Simulation summary

compound, space group, system, method, remark, calculated bandgap energy [eV], experiment
orthorhombic O4 Ta1 V1, Cmc21, -, r2SCANh, not the ground state, 2.56, -
hexagonal Ag1 Cs3 S1, P63/mmc, -, HSE06@PBE, -, 2.31, -
cubic Co1 Si1, Fm-3m, -, SCAN, -, 0.00, -
orthorhombic Al2 B2 N3 P1, Pmm2, -, HSE06@PBE, -, 2.25, -
monoclinic Hf3 S6 Se2 Zr1, Pm, "+4.5% biaxial strain in the (001) plane, other dimensions held", HSE06, -, 1.61, -
tetragonal rutile SnO2, -, +2% uniaxial strain along [100], HSE06@PBE, -, 2.68, "unstrained SnO2 (P42/mnm): band gap 3.6 eV (300 K, optical)"
rhombohedral Ge2 N4 Zr1, R3m, +3% uniaxial strain along [0001], PBE, -, 0.81, -
orthorhombic Hf3 Si4 W1, Pmm2, on the lattice of WTi3Si4, PBE, -, 0.00, -